Calculated properties

1. CoPd3 in R-3m, at 10 GPa: HSE06 hybrid DFT density of states N(E) averaged over approximately EF ± 0.2 eV 0.386 states/eV per atom, spin polarisation near the Fermi level -36.84 %, maximum spin magnetic moment on a single atom 2.311 μ_B [experiment: CoPd3 (phase not stated) at ambient pressure: ordered moment 2 μB (for Co, neutron diffraction)]
2. cubic CoRbCs2O6 in #225: HSE06 hybrid DFT calculated energy band gap 1.0 eV
3. hexagonal GaInLu4N2 in #187: PET-OMat-S (machine-learned potential) (remark: without LO-TO splitting) maximum zone-center phonon frequency (no LO-TO splitting) 371 cm-1
4. orthorhombic MoAs2 in #36: GGA-PBEsol mean atomic volume 17 Å³/atom [experiment: MoAs2 (C2): volume 16.77 Å³/atom (diffraction)]
5. stannite-type ZnCu2GeS4: RPA@r2SCAN (remark: doubtful: it includes the strain energy of another functional's geometry) relative energy vs. I-4 ordering 3.477 meV atom⁻¹
6. tetragonal AlGaZnS4 in #82, at a pressure of 2 GPa: DFT-LDA calculated min. direct gap 2.784 eV
7. orthorhombic B3AlN4 in #38: GGA-PBEsol transverse wave speed cT in a polycrystalline solid 7.928 km/s, elastic-constant Debye temperature TD 1364 K
8. tetragonal MnRb2CsO4 in #121, at a pressure of 1.5 GPa: HSE06 hybrid DFT calculated energy band gap 3.8 eV
9. O in P42/mnm: rVV10 directionally averaged hole effective mass (harmonic mean) 6.305 m₀, maximum spin magnetic moment on a single atom 0.810 μ_B
10. tetragonal SnBa4Br10 in #87: SCAN (remark: doubtful: it includes the strain energy of another functional's geometry) E_f -2.3 eV per atom
11. tetragonal Cu5MnAs in #123: GGA-PBEsol volumetric mass density 8.006 g cm⁻³, ⟨dNN⟩ 2.509 Å, lattice parameter a 3.631 Å, c-axis length 7.043 Å, ⟨d⟩ from the As site to its 8 NNs 2.485 Å
12. orthorhombic Pt4Ti2HfSb4 in #39: GGA-PBEsol (remark: doubtful: it relaxed to a cell whose proportions differ from the given one's by over 8%) electron band mass 0.93 m₀
13. tetragonal MnCd4S4Se in #82, ferromagnetic order: N12 electron band mass 0.12 m₀
14. cubic Ag7Ge in #225, +0.5% (001) biaxial strain: GGA-PBEsol calculated energy band gap 0.0 eV
15. rhombohedral Pb4STe3 in #166, +1.5% (0001) biaxial strain: r2SCAN meta-GGA lattice parameter a 4.590 Å, c-axis length 87.07 Å, volumetric mass density 7.798 g cm⁻³, ⟨dNN⟩ 3.199 Å, minimum distance from Te to its nearest neighbors 3.260 Å, maximum distance from Te to its first-shell neighbors 3.272 Å
16. Rb2UF6 in P-62m: SevenNet-0 (machine-learned potential) arithmetic mean of the Voigt and Reuss shear moduli 17.15 GPa, Hill-averaged Young's modulus 45.38 GPa, C11 70.35 GPa, C12 36.91 GPa, C13 20.57 GPa, C33 88.43 GPa